HSE06@PBE run on Ge₈SSe₃Te₄ (C2/m, No. 12) finished: calculated band gap Eg = 0.39 eV
r²SCAN run on Ga₂AlN₃ (P-3m1, No. 164), at 8 GPa finished: electron band mass = 0.30 m₀
GGA-PBEsol run on ThCo₂Ge₂ (P4/nmm, No. 129) finished: V/N = 16.0 A^3/atom
GGA-PBE run on ReSSe, 2D form (remark: doubtful) finished: work function Φ = 4.33 eV
WC run on ordered Mg₀.₃₇₅Cd₀.₆₂₅O (Pm, No. 6) (remark: doubtful: the gap is so narrow that the bands may be inverted) finished: orientationally averaged effective hole mass (harmonic average) = 0.390 m₀
r²SCAN run on V5B2Si (I4/mcm), +1% biaxial strain in the (001) plane finished: electronic DOS in a window of about ±0.4 eV centered on the Fermi energy = 0.442 states/eV per atom, energy relative to the unstrained structure = 3.674 meV atom⁻¹, average in-plane stress (σxx + σyy)/2 (tensile > 0) = 5.236 GPa
GGA-PBEsol run on Ti₂Sn (P6₃/mmc, No. 194), at 10 GPa finished: V/N = 16.5 A^3/atom [measured: Ti2Sn (P63/mmc) at ambient pressure: volume = 17.81 Å³/atom (diffraction)]
MACE-MPA-0 (machine-learned potential) run on CdMgSSe (P3m1, No. 156) finished: G_Hill = 15.50 GPa, Young's modulus (Voigt–Reuss–Hill average) = 41.85 GPa, elastic modulus C11 = 68.77 GPa, elastic modulus C12 = 39.46 GPa, elastic modulus C13 = 32.03 GPa, elastic modulus C33 = 73.26 GPa